Calculated properties

1. Ti4MoWAl6 [C2/m, monoclinic]: HSE06 (remark: without LO-TO splitting) ω_max(Γ) 357 cm-1
2. V7Pt [Im-3m, cubic]: HSE06 (remark: doubtful: it includes the strain energy of another functional's geometry) E_form -0.28 eV per atom
3. CuTlSe2 [I-42d, tetragonal]: PBEsol calculated density 7.024 g/cm³, mean distance to the closest neighbouring atom 2.467 angstrom, a-axis length 5.846 angstrom, c lattice constant 11.79 angstrom, average nearest-neighbor distance around Tl (CN = 4) 2.711 angstrom [experimental value: density 7.11 g/cm³ (chalcopyrite, low-temperature form), a = 5.844, c = 11.65 Å (chalcopyrite, 298 K, low-temperature form)]
4. Pt7Ni2 [P-31m, trigonal]: MEAM (force field) lowest ω_opt(Γ) (< 0 if imaginary) 75.00 cm-1
5. AuNi7 [Fm-3m]: r2SCAN cell volume per atom 11.5 Å³ per atom
6. Cs2Ag2SiC3 [Pmm2, orthorhombic]: PBEsol (remark: doubtful) harmonic mean of the directional hole effective masses 1.347 m_e
7. RbAlSi [P-6m2, hexagonal]: optB88-vdW E_form -0.17 eV per atom
8. Ga4Al3NAs6 [R3m, rhombohedral]: r2SCAN (remark: doubtful: the gap is so narrow that the bands may be crossed or inverted) computed band gap 0.11 eV
9. Y3Sc2AlN6 [Cmmm, orthorhombic]: HSE06 computed min. direct gap 1.351 eV
10. MgAlPSe [R3m, rhombohedral]: LDA harmonic mean of the directional hole effective masses 0.375 m_e
11. BeCd3S2Se2 [R3m]: GW (G0W0 from r2SCAN) computed band gap 1.95 eV
12. CdZnSe2 [P-4m2, tetragonal], under biaxial strain of -1% in the (001) plane: PBEsol lowest ω_opt(Γ) (< 0 if imaginary) 49.78 cm-1
13. Ta7Mo [P4/mmm, tetragonal]: MS-B86bl cell volume per atom 17.4 Å³ per atom
14. TaW [Fd-3m, cubic]: PBEsol electronic DOS in a window of about ±0.2 eV centered on the Fermi energy 0.700 states/eV per atom, Fermi velocity averaged over the Fermi surface 6.843 10⁵ m/s, VRH shear modulus G 86.69 GPa, Young's modulus (Voigt–Reuss–Hill average) 234.5 GPa, stiffness matrix element C11 398.9 GPa, stiffness matrix element C12 198.8 GPa
15. K3BAs2 [C2/c, monoclinic]: BEEF-vdW E_form -0.38 eV per atom
16. ZnCo3Al2 [P4/mmm]: PET-OMat-S (machine-learned potential) E_form -0.41 eV per atom
17. Pt2SSe2Te [P3m1, trigonal]: LDA (remark: doubtful: it relaxed to a cell whose proportions differ from the given one's by over 8%) E_form -0.41 eV per atom
18. NbRhSn [F-43m, cubic]: OFR2 cell volume per atom 19.2 Å³ per atom [experimental value: volume 19.21 Å³/atom (diffraction)]
19. CuIn3As2Se2 [P-4m2, tetragonal]: r2SCAN cell volume per atom 26.6 Å³ per atom
20. Hf5Mo [Cmmm, orthorhombic]: PET-MAD-S 1.6 (machine-learned potential) lowest ω_opt(Γ) (< 0 if imaginary) 67.17 cm-1
21. Li2MgHgAs2 [P-4m2, tetragonal]: SOGGA cell volume per atom 19.7 Å³ per atom
22. CdHg3SSeTe2 [Cm, monoclinic]: PET-MAD-S 1.6 (machine-learned potential) incompressibility 44 GPa
23. ZrZnGa [C2/m, monoclinic]: PBEsol resistivity ρ at 300 K 27.0 μΩ·cm
24. CuC2N2Te2 [P-1, triclinic]: rVV10 cell volume per atom 21.6 Å³ per atom
25. Zn2SSe [P3m1, trigonal], under biaxial strain of +0.5% in the (0001) plane: r2SCAN strain along the (0001) plane normal -0.270 %
26. InBSb2 [P-4m2, tetragonal], +1% [100] uniaxial strain: vdW-DF-cx computed band gap 0.00 eV
27. KNaNb2O6 [Pm, monoclinic]: MACE-MPA-0 (machine-learned potential) (remark: doubtful) cell volume per atom 13.5 Å³ per atom
28. HfNb2Al [P4/mmm, tetragonal]: r2SCAN cell volume per atom 18.4 Å³ per atom
29. ZrPtNi4 [F-43m], at 5 GPa: HSE06 computed band gap 0.00 eV
30. CsBrF2 [R-3m, rhombohedral], under biaxial strain of -1.5% in the (0001) plane: r2SCAN computed min. direct gap 3.736 eV
31. Cs2Al2P2S [C2/m, monoclinic], under biaxial strain of +1% in the (001) plane: PET-OMat-S (machine-learned potential) lowest ω_opt(Γ) (< 0 if imaginary) 45.66 cm-1
32. HfMnAu4 [P4/mmm, tetragonal], under an applied pressure of 8 GPa: PBEsol+DMFT largest local d moment surviving at long times in the paramagnet 3.828 μB, instantaneous d-shell moment (maximum over sites) 3.924 μB